{"compound": "PbF2", "space_group": "#38", "method": "r2SCAN meta-GGA", "remark": "without LO-TO splitting", "highest zone-center phonon [cm⁻¹]": 357, "lab value": "PbF2 (Fm-3m): highest zone-centre phonon = 257 cm⁻¹ (300 K, Raman scattering)"}
{"compound": "Ca3MgGe5O14", "space_group": "P321", "method": "r2SCAN meta-GGA", "remark": "without LO-TO splitting", "highest zone-center phonon [cm⁻¹]": 840}
{"compound": "Rb2PbF6", "space_group": "P-3m1", "method": "r2SCAN+rVV10", "remark": "without LO-TO splitting", "highest zone-center phonon [cm⁻¹]": 516}
{"compound": "LuAgSe2", "space_group": "P-3m1", "method": "r2SCAN+rVV10", "remark": "without LO-TO splitting", "highest zone-center phonon [cm⁻¹]": 176}
{"compound": "K2AgBi", "space_group": "#63", "method": "r2SCAN+rVV10", "remark": "without LO-TO splitting", "highest zone-center phonon [cm⁻¹]": 171}
{"compound": "SrTiGeO5", "space_group": "#14", "method": "r2SCAN meta-GGA", "remark": "without LO-TO splitting", "highest zone-center phonon [cm⁻¹]": 880}
{"compound": "Cs2ZrSeCl4", "space_group": "P4mm", "method": "r2SCAN meta-GGA", "remark": "without LO-TO splitting", "highest zone-center phonon [cm⁻¹]": 282}
{"compound": "NaMgPO4", "space_group": "#82", "method": "r2SCAN meta-GGA", "remark": "without LO-TO splitting", "highest zone-center phonon [cm⁻¹]": 1048}